Computed values

crystal & space group & system & theory & remark & result & experimental value \\
\hline
Al₃InO₆ & Cm & - & SevenNet-0 (machine-learned potential) & - & Hill-averaged shear modulus GH 67.33 GPa; Hill-averaged Young's modulus 176.3 GPa; Hill-averaged Poisson ratio 0.310; polycrystalline P-wave velocity 7.402 km/s; vt (polycrystal) 3.887 km/s; Debye characteristic temperature from elastic data 584.2 K & - \\
O₃ScY & R3c & -2.25% uniaxial deformation along [0001], cell otherwise fixed & DFT-r2SCAN & - & harmonic average of the effective mass of holes over crystal directions 1.452 m_0; E(ε) − E(0) 4.385 meV/atom; σ (uniaxial, tension positive) -4.414 GPa & - \\
C₂Mn₆PtRu & P4/mmm & constrained to the Mn₆RuPtN₂ lattice & revTPSS & doubtful & density of states within about 0.2 eV of the Fermi energy 0.702 states/eV per atom; spin polarization around the Fermi energy 24.86 %; maximum site-projected spin moment 3.135 μ_B & - \\
BiNa₆Sb & P6̄m2 & -1% [0001] uniaxial strain & DFT (LDA) & - & average volume per atom 28 Å3/atom & - \\
AgRbS & I4/mmm & - & PW91 & - & conduction-band effective mass 0.48 m_0 & - \\
CuO & P6₃/mmc & pressurized to 1 GPa & PBE+D3(BJ) & doubtful & density of states within about 0.4 eV of the Fermi energy 0.941 states/eV per atom & - \\
AlAuS₂ & P4/mmm & - & rev-vdW-DF2 & - & formation energy from the elements -0.4 eV per atom & - \\
SiGe & Cm & +0.8% uniaxial strain along [010] & SevenNet-0 (machine-learned potential) & - & E(ε) − E(0) 0.359 meV/atom; σ (uniaxial, tension positive) 0.667 GPa & - \\
Cd₃S₂Se & P3m1 & +1.5% (0001) biaxial strain, out-of-plane dimension fixed & DFT-PBE & - & calculated direct gap Eg,dir 0.627 eV & - \\
Ti & Fm3̄m & - & DFT-r2SCAN & - & elastic stiffness coefficient c44 65.70 GPa; Hill-averaged Poisson ratio 0.340; polycrystalline P-wave velocity 6.003 km/s; vt (polycrystal) 2.955 km/s; Debye characteristic temperature from elastic data 381.5 K & Ti (P63/mmc): transverse speed of sound 3.12 km/s (commercially pure), Debye temperature 430 K (approximate); Ti (alpha, hcp, P63/mmc): Poisson's ratio 0.33 (commercially pure); Ti (hcp, P63/mmc): longitudinal speed of sound 6260 m/s \\
CuNaO & P4/mmm & - & DFT-PBE & - & Hill-averaged shear modulus GH 33.96 GPa; Hill-averaged Young's modulus 85.27 GPa; maximum zone-centre vibrational frequency of the computational cell 737.7 1/cm; Hill-averaged Poisson ratio 0.256; polycrystalline P-wave velocity 5.180 km/s; vt (polycrystal) 2.968 km/s & - \\
PtPb2 & I4/mcm & - & MACE-MPA-0 (machine-learned potential) & - & average volume per atom 24 Å3/atom & - \\
AlInP₂ & R3m & -1.2% [112̄0] uniaxial strain & r2SCAN+rVV10 & - & harmonic average of the effective mass of holes over crystal directions 0.297 m_0; E(ε) − E(0) 1.153 meV/atom; σ (uniaxial, tension positive) -1.350 GPa & - \\
cubic O₂Th & - & under +1.8% shear between [001] and [110] & PET-MAD-S 1.6 (machine-learned potential) & without LO-TO splitting & highest optical phonon frequency at Γ 446 1/cm & O2Th (Fm-3m): highest zone-centre phonon 466 cm⁻¹ (by Raman spectroscopy, on a single crystal) \\
CNTiW & R3m & pressurized to 12 GPa & MS2 & - & density of states within about 0.2 eV of the Fermi energy 0.311 states/eV per atom; average electron speed at the Fermi level 6.777 10⁵ m/s & - \\
Al₂GaInN₄ & P3m1 & -0.5% [11̄00] uniaxial strain & HSE06@PBE & - & calculated direct gap Eg,dir 2.388 eV & - \\
In₂LaN₅Sc₂ & R3m & constrained to the YSc₂In₂N₅ lattice & revPBE & - & conduction-band effective mass 0.63 m_0 & - \\
Tl3TaSe4 & I-43m & on the lattice of Tl3VSe4 & r2SCANh & - & calculated electronic band gap 2.6 eV & - \\
AsGa₂N & Cm & - & DFT-PBEsol & - & density of states within about 0.4 eV of the Fermi energy 0.065 states/eV per atom & - \\
Ga3Al2As3Sb2 & I-4m2 & at 1.5 GPa & CHGNet 0.3.0+D3(BJ) (machine-learned potential) & - & average volume per atom 24 Å3/atom & - \\
AlAs₂Tl & P4/mmm & pressurized to 4.5 GPa & PBE+D3(BJ) & - & average volume per atom 20 Å3/atom & - \\
RuRh & Cmmm & on the lattice of RuAg & DFT-PBEsol & doubtful & net magnetization 0.2 Bohr magnetons per atom & - \\
L12 HfRh₃ & - & -1.2% isotropic strain within the (001) plane & rev-vdW-DF2 & - & average volume per atom 15 Å3/atom & unstrained HfRh3 (Pm-3m): volume 14.96 Å³/atom (diffraction) \\
AlGaIn₂O₆ & P6̄m2 & -0.75% isotropic strain within the (0001) plane & DFT-PBE & - & average volume per atom 12 Å3/atom & - \\
CCr₄NSn₂ & P3̄m1 & - & WC & - & density of states within about 0.2 eV of the Fermi energy 0.712 states/eV per atom; spin polarization around the Fermi energy -10.65 %; maximum site-projected spin moment 1.113 μ_B & - \\
Mo₂W & Fmmm & +2% isotropic strain within the (100) plane & DFT-r2SCAN & - & calculated electronic band gap 0.0 eV & - \\
MgCl2 & P42/mnm & - & DFT-PBE & - & min. optical phonon freq. at Γ (imag. as negative) 25.14 1/cm; mean electronic dielectric constant ε∞ 2.973; n∞ (orientational average) 1.724; birefringence (ne − no) 0.012 & MgCl2 (hexagonal): refractive index 1.59 (at 589 nm, lower of two listed values) \\
As₄Gd₃In₂ & Pnnm & - & PBE+U & - & average volume per atom 27 Å3/atom & - \\
PbHfO3 & I4/m & - & DFT-PBEsol & - & formation energy from the elements -2.6 eV per atom & - \\
CoAgAl & I4mm & - & DFT-r2SCAN & - & average electron speed at the Fermi level 4.696 10⁵ m/s & - \\
CoRuTaTi & P4mm & +2% isotropic strain within the (110) plane & DFT-PBE & - & unit-cell parameter a 3.082 Å; unit-cell edge length c 6.301 Å; density 10.79 g cm⁻³; average distance from each atom to its closest neighbor 2.629 Å; shortest bond length from Ta to its first coordination sphere 2.661 Å; longest Ta bond length in the first coordination shell 3.230 Å & - \\
AsBrW & - & two-dimensional structure, under an in-plane biaxial strain of +0.5% & DFT-PBEsol & - & average distance from each atom to its closest neighbor 2.583 Å; thickness between the outermost atoms 3.929 Å; shortest bond length from W to its first coordination sphere 2.561 Å; longest W bond length in the first coordination shell 3.112 Å & - \\